First-principles data

Cr₂₃C₆ (Fm3̄m, no. 225); vdW-DF-cx; lattice constant a 10.454 Å [experimental value: a = 10.656 Å (Cr23C6 type)]
δ-Er2S3 (P21/m); vdW-DF-cx; lattice constant a 10.027 Å; lattice parameter b 3.933 Å; unit-cell edge length c 17.322 Å; interaxial angle β 98.69 degrees
Na₃WO₄Cl (P4/nmm, no. 129); BLYP; cell volume per atom 17.8 A^3/atom [experimental value: volume 16.83 Å³/atom (293 K, diffraction)]
Heusler Ru₂MnSi; r2SCANh; cell volume per atom 12.7 A^3/atom